{"formula": "Ga4AlN2As3", "sg": "R3m", "xc": "HSE06 hybrid DFT", "volume [Å³ per atom]": 17.9}
{"formula": "monoclinic RhNaRb2I4Br2", "sg": "C2/m", "xc": "MACE-MPA-0+D3(BJ) (machine-learned potential)", "volume [Å³ per atom]": 35.9}
{"formula": "hexagonal PtLaAs", "sg": "P-6m2", "xc": "rSCAN", "volume [Å³ per atom]": 22.6}
{"formula": "Co4SbAs3S4", "sg": "P1", "xc": "HSE06 hybrid DFT", "volume [Å³ per atom]": 14.8}
{"formula": "cubic AuCuDy2", "sg": "Fm-3m", "xc": "PET-OMat-S (machine-learned potential)", "volume [Å³ per atom]": 22.1}
{"formula": "tetragonal magnesium monoxide", "sg": "P4_2/mnm", "case": "uniaxially strained by -1% along [110]", "xc": "rigid-ion Morse (force field)", "volume [Å³ per atom]": 12.6, "observed": "unstrained MgO (Fm-3m): volume = 9.35 Å³/atom (300 K, diffraction)"}
{"formula": "Pb2CoZnO2Se2", "sg": "P3m1", "xc": "SevenNet-0 (machine-learned potential)", "remark": "not the ground state", "volume [Å³ per atom]": 21.1}
{"formula": "In2Ga5AlP8", "sg": "P3m1", "xc": "r2SCAN meta-GGA", "volume [Å³ per atom]": 21.6}
{"formula": "Mn2CoNi", "sg": "I-4m2", "xc": "MEAM (force field)", "volume [Å³ per atom]": 11.6}
{"formula": "tetragonal K4H3F", "sg": "I4/mmm", "case": "at 6 gigapascals", "xc": "r2SCAN meta-GGA", "volume [Å³ per atom]": 17.2}
{"formula": "L10 NiFe", "sg": "P4/mmm", "xc": "HSE06 hybrid DFT", "remark": "doubtful: it relaxed to a cell whose proportions differ from the given one's by over 8%", "volume [Å³ per atom]": 11.9, "observed": "volume = 11.49 Å³/atom (diffraction)"}
{"formula": "monoclinic SnSTe", "sg": "C2/m", "case": "+1.6% isotropic strain within the (100) plane", "xc": "r2SCAN+rVV10", "volume [Å³ per atom]": 29.2}
{"formula": "monoclinic BClBrI", "sg": "P2_1/m", "xc": "HSE06+D3", "volume [Å³ per atom]": 36.6}
{"formula": "trigonal Mo2Ta2CN", "sg": "P-3m1", "xc": "DFT (PBEsol)", "volume [Å³ per atom]": 12.9}
{"formula": "cubic SnBa3Te4", "sg": "Pm-3m", "xc": "r2SCAN meta-GGA", "volume [Å³ per atom]": 41.6}
{"formula": "hexagonal PtRhTi2Ge2", "sg": "P-6m2", "xc": "OFR2", "volume [Å³ per atom]": 14.8}